Formula; Method; Volume per atom [A^3/atom]; experiment
D022 VNi3; optPBE-vdW; 11; volume 11.14 Å³/atom (diffraction)